formula, space group, system, method, result, experiment
Cu₃PTe₄, #121, "Hg_{Cu} (site 1 of 2), on 1 of 12 sublattice sites", r2SCAN, average DOS within approximately ±0.4 eV of the Fermi level 0.262 states/eV per atom, -
ZnO (zinc(II) oxide), -, "(101̄0) surface plane, film 5.7 angstroms in thickness", PBEsol, conduction band minimum below the vacuum level 4.61 eV, "electron affinity 4.6 eV (single crystal, (10-10) face, sputtered and annealed, extrapolated to time zero after annealing, ARUPS)"
pyrite-type iridium diselenide, -, -, PBEsol, atomic volume 18.1 A^3/atom, IrSe2 (Pnma): volume 19.35 Å³/atom (diffraction)
Sr₂SbVO₆, #6, -, PBE, average nearest-neighbor distance around Sr (CN = 7) 2.614 Å, -